First-principles data

ZnAlNO (space group Pca21) was studied in DFT-PBEsol, where its V/N equals 11.0 Å³/atom.
La6GaSb2 (space group P-62m) was studied in DFT-PBEsol, where its V/N equals 30.5 Å³/atom.
high-temperature Ru2Ge3 was studied in PET-MAD-S 1.6 (machine-learned potential), where its V/N equals 15.3 Å³/atom. As measured, it has a volume of 14.76 Å³/atom (diffraction).
Within DFT (r2SCAN), TaSn2 (space group P6_222, hexagonal) is found to have a V/N of 20.5 Å³/atom. In the lab, TaSn2 (Fddd) shows a volume of 22.04 Å³/atom (diffraction).
Y2CN2O2 (space group P-3m1, trigonal) was studied in r2SCAN+rVV10, where its V/N equals 13.8 Å³/atom.
Within DFT-PBEsol, SnPb4HgSe6 (space group C2) is found to have a V/N of 27.2 Å³/atom.
Within DFT (r2SCAN), Na2SeS (space group P63mc) is found to have a V/N of 23.6 Å³/atom.
Within DFT (r2SCAN), ReTe2 (space group Pa-3, cubic) is found to have a V/N of 23.2 Å³/atom.